Formula; Space group; Functional; Result; experiment
beta-BiB3O6; -; DFT-HSE06; calculated band gap 5.44 eV; BiB3O6 (C2): band gap 4.55 eV (single crystal)
Pd3Sb2S2; I213; DFT-r2SCAN; "mean Bader basin volume V_Bader of Pd 17.5 Å^3; mean Bader basin volume V_Bader of Sb 23.2 Å^3; mean Bader basin volume V_Bader of S 20.7 Å^3"; -
trigonal ZnYRbBr6; P312, no. 149; DFT-HSE06; calculated band gap 4.63 eV; -
rhombohedral Sn2In2BaLi2; R-3m, no. 166; DFT-r2SCAN; ρλ along the worst axis 188 ×10⁻¹⁶ Ω m²; -
orthorhombic Ti2NaN3; Cmcm, no. 63; DFT-r2SCAN; formation energy -1.43 eV per atom; -
rhombohedral Ce(HCO2)3; R3m, no. 160; DFT-HSE06; largest magnitude of the magnetisation integrated over one Ce-centred atomic sphere 0.95 μ_B; -
InTiTaO6; P-31c; DFT-r2SCAN; "Ti quadrupolar coupling magnitude 7.68 MHz; highest ν_NQR(Ti) 1.65 MHz; EFG tensor eigenvalue Vzz for Ta 14.4 ×10²¹ V/m²; ηQ(Ta) 0.00; Ta quadrupolar coupling magnitude 1100 MHz; highest ν_NQR(Ta) 236 MHz"; -
monoclinic Ti5N2; C2/c, no. 15; DFT-r2SCAN; "shear elastic modulus 96.7 GPa; tensile modulus 247 GPa; Poisson's ratio ν 0.28; crystal density 4.83 g cm⁻³; inverse volume compressibility 183 GPa; universal anisotropy 0.49"; -
orthorhombic Al2InCa8; Immm, no. 71; DFT-r2SCAN; "In 5s PDOS per atom integrated over occupied states 1.6; mean energy of the filled indium 5s states measured from the Fermi level -5.29 eV; In 5p PDOS per atom integrated over occupied states 4.0; mean energy of the filled indium 5p states measured from the Fermi level -1.23 eV; Al 3p PDOS per atom integrated over occupied states 3.9; mean energy of the filled aluminum 3p states measured from the Fermi level -1.19 eV"; -
rhombohedral CoTl2GeO6; R3, no. 146; r2SCAN+U; "distance between the nearest germanium and oxygen atoms 1.89 Å; distance between the nearest cobalt and oxygen atoms 2.07 Å; distance between the nearest thallium and oxygen atoms 2.15 Å"; -
rhombohedral MnHgNa2I6; R3, no. 146; r2SCAN+U+rVV10 shifted to the HSE06 gap; "zero-frequency electronic refractive index 2.12; high-frequency dielectric constant 4.51; index of refraction at 589 nm 2.27; static electronic birefringence 0.054; birefringence at 589 nm 0.084; photon energy at which the direct absorption coefficient reaches 1 μm⁻¹ 2.71 eV"; -
CaV4O8; Cm; r2SCAN+U; magnetization M 0.00 μB/atom; -